DFT results

monoclinic AgTe₂Br (space group C2, no. 5); r2SCAN+rVV10; enthalpy of formation -0.18 eV atom⁻¹
cubic Na₆PdI₆Br₂ (space group Fm3̄m, no. 225); r2SCAN+rVV10; enthalpy of formation -1.26 eV atom⁻¹
trigonal Ni₂MnCl₆ (space group P3̄1m, no. 162); r2SCAN+rVV10; enthalpy of formation -1.30 eV atom⁻¹
monoclinic potassium hexabromotellurate(IV) (space group P2₁/c, no. 14); HSEsol; enthalpy of formation -1.10 eV atom⁻¹
trigonal SrMn₂Bi₂ (space group P3̄m1, no. 164); r2SCAN meta-GGA; enthalpy of formation -0.47 eV atom⁻¹
orthorhombic zinc thioindate (space group Cmc2₁, no. 36); r2SCAN+rVV10; enthalpy of formation -0.81 eV atom⁻¹
trigonal CsNaTl₂W₂O₈ (space group P3̄m1, no. 164); HSE06 hybrid DFT; enthalpy of formation -1.90 eV atom⁻¹
CaCuOF (space group P4/nmm); r2SCAN meta-GGA; enthalpy of formation -2.24 eV atom⁻¹
tetragonal NaRe₂O₆ (space group P4/mmm, no. 123); r2SCAN meta-GGA; enthalpy of formation -1.84 eV atom⁻¹
orthorhombic RbZnAuSe₂ (space group Cmme, no. 67); HSEsol; enthalpy of formation -0.81 eV atom⁻¹
trigonal Fe₄HfN₅ (space group P3m1, no. 156); r2SCAN meta-GGA; enthalpy of formation -0.50 eV atom⁻¹
rhombohedral Ta₂Be₂CN₂ (space group R3̄m, no. 166); r2SCAN meta-GGA; enthalpy of formation -0.90 eV atom⁻¹
trigonal Tl₂SnF₆ (space group P3̄m1, no. 164); DFT (PBE); enthalpy of formation -2.25 eV atom⁻¹
rhombohedral Cs₅CuAs₂ (space group R3̄m, no. 166); r2SCAN+rVV10; enthalpy of formation -0.47 eV atom⁻¹
Mg6Ni7Al16 (space group Fm-3m); r2SCAN meta-GGA; enthalpy of formation -0.40 eV atom⁻¹
orthorhombic V₂FeC₂ (space group Cmcm, no. 63); r2SCAN meta-GGA; enthalpy of formation -0.28 eV atom⁻¹
MgInGaTe4 (space group I-4); r2SCAN meta-GGA; enthalpy of formation -0.61 eV atom⁻¹
orthorhombic K₂NaAlP₂ (space group Ibam, no. 72); r2SCAN meta-GGA; enthalpy of formation -0.71 eV atom⁻¹
tetragonal Cs₅CoO₄ (space group I4̄, no. 82); DFT (PBE); enthalpy of formation -1.08 eV atom⁻¹
KCuF4 (space group Cmc21); HSE06+D3; enthalpy of formation -2.02 eV atom⁻¹
CsSi (space group C2/c); r2SCAN+rVV10; enthalpy of formation -0.18 eV atom⁻¹
HfTeSe2 (space group P21/m); r2SCAN+rVV10; enthalpy of formation -1.05 eV atom⁻¹
orthorhombic Ti₆Ru₅As₆ (space group Amm2, no. 38); r2SCAN+rVV10; enthalpy of formation -0.80 eV atom⁻¹
rhombohedral Sr₂ThP₂ (space group R3̄m, no. 166); DFT (PBE); enthalpy of formation -1.16 eV atom⁻¹
Na3NdO3 (space group Imma); r2SCAN meta-GGA; enthalpy of formation -2.11 eV atom⁻¹
monoclinic TlBiF₄ (space group P2₁, no. 4); r2SCAN meta-GGA; enthalpy of formation -2.38 eV atom⁻¹
tetragonal Ra₇SrO₈ (space group P4/mmm, no. 123); r2SCAN+rVV10; enthalpy of formation -2.63 eV atom⁻¹
tetragonal ordered MnGa₀.₈Al₀.₂ (space group P4/mmm, no. 123); r2SCAN meta-GGA; enthalpy of formation -0.25 eV atom⁻¹
triclinic Li₂Sr₂W₃O₁₂ (space group P1, no. 1); HSE06 hybrid DFT; enthalpy of formation -2.50 eV atom⁻¹
orthorhombic aluminum monophosphide (space group Cmc2₁, no. 36); r2SCAN meta-GGA; enthalpy of formation -0.63 eV atom⁻¹ [measured: AlP (F-43m): formation enthalpy = -39.8 kcal/mol (298 K)]
LaCrO3 (space group R-3); DFT (PBE); enthalpy of formation -2.54 eV atom⁻¹ [measured: LaCrO3 (Pnma): formation enthalpy = -1536 kJ/mol (298.15 K, from solid-state cell emf measured at 875-1175 K)]
monoclinic Sm₂ReMnB₄ (space group P2₁/m, no. 11); r2SCAN meta-GGA; enthalpy of formation -0.44 eV atom⁻¹